Simulation summary

## A15 Mo3Ga
revPBE+D3 results
V/N: 14.6 Å^3/atom
measured: volume 15.05 Å³/atom (45 K, diffraction)

## B1 ZrN
LDA results
lattice parameter along the a axis: 4.525 Å
measured: a = 4.57 Å (face-centred cubic, powder, X-ray diffraction)

## CsTi3Bi5 (P6/mmm)
HSEsol results
magnetic moment per atom: 0.03 μ_B/atom

## Mg7Si4O14(OH)2 (C2)
r²SCAN0 results
V/N: 9.1 Å^3/atom
measured: Mg7Si4O14(OH)2 (Pmma): volume 9.28 Å³/atom (diffraction)

## TmPO4 (I41/amd)
PBEsol, at 300 K with vibrations, on the crystal relaxed again in that results
V/N: 11.5 Å^3/atom
measured: volume 11.62 Å³/atom (diffraction)

## C-type La2O3
HSE06 results
lattice parameter along the a axis: 11.347 Å
measured: a = 11.414 Å (cubic, X-ray powder diffraction)

## RbBO2 (R-3c)
r²SCANh results
lattice parameter along the a axis: 13.159 Å
c-axis length: 7.725 Å
measured: a = 13.21, c = 7.78 Å

## D024 ZrPd3 (P63/mmc)
SCAN results
V/N: 15.8 Å^3/atom
measured: volume 15.74 Å³/atom (diffraction)

## CsSc(SeO3)2 (Pnma)
optB86b-vdW results
lattice parameter along the a axis: 17.519 Å
b-axis length: 5.656 Å
c-axis length: 6.867 Å
measured: a = 17.48, b = 5.604, c = 6.992 Å (298 K, diffraction, on the paper's own axes)

## ZrSiS (P4/nmm)
vdW-DF-cx results
remark: without LO-TO splitting
highest optical phonon frequency at Γ: 355 cm^-1
measured: highest zone-centre phonon 347 cm⁻¹ (tetragonal PbFCl-type, single crystal, 300 K, Raman spectroscopy)

## eta-TiNi3 (P63/mmc)
B3LYP results
lattice parameter along the a axis: 5.100 Å
c-axis length: 8.349 Å
measured: a = 5.09, c = 8.29 Å (DO24)

## sylvanite AgAuTe4
B3LYP results
calculated energy gap: 0.71 eV
measured: band gap 0 eV (metallic, no gap)

## Ba2V4Te3O18 (C2/c)
MS2 results
V/N: 15.2 Å^3/atom
measured: volume 15.09 Å³/atom (293 K, diffraction)

## Ba2ZnV2O8 (P21/c)
r²SCAN results
cohesive energy E_coh: 5.71 eV/atom

## cubic BAs (F-43m)
rev-vdW-DF2 results
lattice parameter along the a axis: 4.795 Å
measured: a = 4.777 Å

## B2 FeAl
optB88-vdW results
lattice parameter along the a axis: 2.866 Å
measured: a = 2.9 Å (CsCl type)

## fergusonite SmNbO4
r²SCAN0 results
lattice parameter along the a axis: 7.143 Å
b-axis length: 11.133 Å
c-axis length: 5.112 Å
lattice angle β: 131.27 °
measured: b = 11.18 Å (powder XRD, on the paper's own axes)

## scheelite-type SrMoO4 (I41/a), on the r2SCAN+rVV10 structure
r²SCAN results
remark: of the electrons alone, at long wavelengths
refraction index: 1.87
birefringence magnitude: 0.00388
measured: refractive index 1.91 (at 589 nm)

## Ta4AlC3 MAX phase
HSE06 results
compression modulus: 258 GPa
measured: bulk modulus 261 GPa (high-pressure X-ray diffraction)

## Bi4Ge3O12 (I-43d)
optB86b-vdW results
compression modulus: 58 GPa

## BaZnF4 (Cmc21)
B3LYP results
compression modulus: 59 GPa

## Cd4P2I3 (Pbca)
r²SCAN-L results
heat of formation: -0.44 eV/atom

## CaC2-type KO2
PET-OMATPES (a learned potential that was trained on r²SCAN), at its own relaxed structure and not DFT's results
heat of formation: -0.96 eV/atom
measured: formation enthalpy -284.5 kJ/mol (tetragonal, 298 K)

## wolframite-type MnMoO4
BLYP results
spin moment of manganese: 3.82 μ_B